Calculated properties

## SnGe4Se5 in C2/m
r²SCAN results
volume: 23.2 Å³ per atom

## monoclinic Pb<sub>7</sub>SnS<sub>6</sub>Se<sub>2</sub> in C2/m, (100)-plane biaxial strain: -0.5%
PET-OMAD-S (machine-learned potential) results
volume: 26.0 Å³ per atom

## kesterite Ag<sub>2</sub>ZnSiS<sub>4</sub>, (001)-plane biaxial strain: -4.5%
HSE06 results
volume: 20.4 Å³ per atom

## orthorhombic TiB in Pnma, (010)-plane biaxial strain: -2.4%
CHGNet 0.3.0 (machine-learned potential) results
volume: 10.5 Å³ per atom
observed: unstrained TiB (Pnma): volume = 10.67 Å³/atom (diffraction)

## Al2Y3 in P4/mmm, at 6 GPa
r²SCAN results
volume: 23.3 Å³ per atom

## rhombohedral MgVO<sub>3</sub> in R-3, alternating spin-up and spin-down (10-10) planes
HISS results
volume: 9.8 Å³ per atom
observed: MgVO3 (Cmmm): volume = 13.88 Å³/atom (diffraction)

## ScNbCo4 in F-43m
PBEsol results
volume: 12.4 Å³ per atom

## Cu5Au5Sn2 in P2
HSEsol results
volume: 15.5 Å³ per atom